YNi₄Al (Cmmm) | PBEsol (remark: without LO-TO splitting) | top optical phonon 404 cm⁻¹
ordered BaS₀.₅Te₀.₅ (R3̄m) | r2SCAN (remark: without LO-TO splitting) | top optical phonon 172 cm⁻¹
MnFeZn₄ (P4/mmm), +0.8% axial strain in the [100] direction | PET-OMat-S (machine-learned potential) (remark: without LO-TO splitting) | top optical phonon 230 cm⁻¹
NiAs-type PtSn (P6₃/mmc), -0.75% biaxial strain parallel to (0001) | HSE06 (remark: without LO-TO splitting) | top optical phonon 192 cm⁻¹
epsilon-Co₃N, under biaxial strain of -2.25% in the (112̄0) plane, other dimensions fixed | PBEsol (remark: without LO-TO splitting) | top optical phonon 646 cm⁻¹
ordered Ta₃Te₁.₅S₀.₅ (Amm2), -3% strain along [010], no Poisson relaxation | rVV10 (remark: without LO-TO splitting) | top optical phonon 282 cm⁻¹
LiI (P63/mmc) | PBEsol (remark: without LO-TO splitting) | top optical phonon 263 cm⁻¹ [experiment: LiI (Fm-3m): highest zone-centre phonon 144 cm⁻¹ (film, far-infrared transmission)]
LaNaOSe (P4/nmm), at the lattice parameters of LaAgOSe | r2SCAN+D3(BJ) (remark: without LO-TO splitting) | top optical phonon 479 cm⁻¹
F (R3̄m), external pressure of 2 GPa | LDA (remark: without LO-TO splitting) | top optical phonon 985 cm⁻¹
Cd₂HgS₂Te (Imm2), +1.5% biaxial strain parallel to (010) | LDA (remark: without LO-TO splitting) | top optical phonon 279 cm⁻¹
GeSi6C (R3m), at 5 GPa | SevenNet-0 (machine-learned potential) (remark: without LO-TO splitting) | top optical phonon 651 cm⁻¹
NbSi2 (Cmcm) | MACE-MPA-0 (machine-learned potential) (remark: without LO-TO splitting) | top optical phonon 359 cm⁻¹
In₂TaAsO₈ (Cmmm) | HSE06 (remark: without LO-TO splitting) | top optical phonon 843 cm⁻¹
La₂CoGa (R3m) | r2SCAN (remark: without LO-TO splitting) | top optical phonon 202 cm⁻¹
InTaO₄ (Cmmm), +1% axial strain in the [100] direction | PBEsol (remark: without LO-TO splitting) | top optical phonon 781 cm⁻¹ [experiment: unstrained InTaO4 (P2/c): highest zone-centre phonon 829 cm⁻¹ (powder, Raman scattering)]
Ir₂CoNi (C2/m), +0.75% axial strain in the [100] direction | PBEsol (remark: without LO-TO splitting) | top optical phonon 259 cm⁻¹
TiRuCoGa (F-43m), at 2 GPa | SevenNet-0 (machine-learned potential) (remark: without LO-TO splitting) | top optical phonon 194 cm⁻¹
LuSc₃O₆ (R3) | MACE-MPA-0 (machine-learned potential) (remark: without LO-TO splitting) | top optical phonon 608 cm⁻¹
ordered Hf₁.₅Ti₀.₅CGe (P3m1) | PET-OMat-S (machine-learned potential) (remark: without LO-TO splitting) | top optical phonon 588 cm⁻¹
Lu2S2Se (Immm) | PET-MAD-S 1.6 (machine-learned potential) (remark: without LO-TO splitting) | top optical phonon 308 cm⁻¹
SrPdTe (F4̄3m), at the lattice parameters of CaPdTe | rVV10 (remark: without LO-TO splitting) | top optical phonon 166 cm⁻¹
Na₃InP₂ (Ibam), -1% biaxial strain parallel to (001) | PBEsol (remark: without LO-TO splitting) | top optical phonon 289 cm⁻¹
Cu₈PdPt (P4/m), at the lattice parameters of Ir₈PdPt | MACE-MPA-0 (machine-learned potential) (remark: without LO-TO splitting) | top optical phonon 156 cm⁻¹
Ca2PdIn (P4/mmm) | r2SCAN (remark: without LO-TO splitting) | top optical phonon 211 cm⁻¹